Calculations on Ba1 Li2 Sb2 Sr1 in P6₃/mmc, No. 194 with r²SCAN+rVV10, averaged at 300 K yield a ⟨mh*⟩ of 0.27 mₑ. Calculations on Bi1 O2 S1 Sm1 in P3m1, No. 156 (temperature: 300, carriers: holes, doping: 19) with perturbation theory (PBEsol) yield an optical dielectric constant (AMSET input) of 7.5. In the lab, Pb(OH)Cl (C2/m) shows a volume of 17.49 Å³/atom (diffraction). With r2SCAN meta-GGA, we obtain for lead hydroxychloride (Pb(OH)Cl) in P6₃mc, No. 186 an atomic volume of 19 Å^3/atom. With r2SCAN meta-GGA, we obtain for Na6 O5 Pb1 in I4mm, No. 107 an E_form of -1.4 eV per atom. Calculations on Ba2AuInO5 in P4/mmm with an independent-particle absorption spectrum (r²SCAN+rVV10, shifted to HSE06's gap) yield a double refraction for 589 nm light of 0.287, a n at 589 nm of 2.26 and a calculated energy of the absorption threshold above the fundamental gap of 1.19 eV. With r2SCAN meta-GGA, we obtain for Co1 Fe1 Ga1 Si1 in F4̄3m, No. 216 an E_form of -0.2 eV per atom. With DFT (PBE), we obtain for Ir1 P1 Y1 in P6̄m2, No. 187 a magnetic moment per atom of 0.0 μ_B/atom. Calculations on ruthenium diboride (RuB₂) in R3̄m, No. 166 with r2SCAN meta-GGA yield a magnetic moment per atom of 0.0 μ_B/atom. With r2SCAN meta-GGA, we obtain for Cu1 La1 Sb2 Zn1 in P3m1, No. 156 a calculated Eg of 0.0 eV. Calculations on Bi1 Ge1 La1 O5 in Cc, No. 9 with r2SCAN meta-GGA yield a volumetric mass density of 6.60 g/cm3, a decomposition energy ΔEd (compound minus competing phases) of 59 meV atom⁻¹ and a cohesive energy of the solid of 5.33 eV per atom. Calculations on Al6 Au2 Pt1 in Immm, No. 71 with r2SCAN meta-GGA yield an intermediate principal plasma energy normalized to the largest of 0.98. As measured, Ca2 N2 Ni1 (I4/mmm) has a volume of 15.56 Å³/atom (297 K, diffraction). With r2SCAN meta-GGA, we obtain for Ca2 N2 Ni1 in I4/mmm, No. 139 an atomic volume of 15 Å^3/atom. With r2SCAN meta-GGA, we obtain for Au1 Mg1 Sc1 Zn1 in F4̄3m, No. 216 an atomic volume of 18 Å^3/atom. Calculations on Sc2 Sr1 Te4 in P2/c, No. 13 with r²SCAN+rVV10 yield an atomic volume of 33 Å^3/atom. Calculations on C1 I2 Y2 in P3̄m1, No. 164 with r²SCAN+rVV10 (remark: without LO-TO splitting) yield a highest-frequency Γ mode without LO–TO splitting of 477 cm⁻¹. With r²SCAN+rVV10, we obtain for Al1 As4 Cu1 Ge2 in I4̄, No. 82 a calculated Eg of 0.5 eV.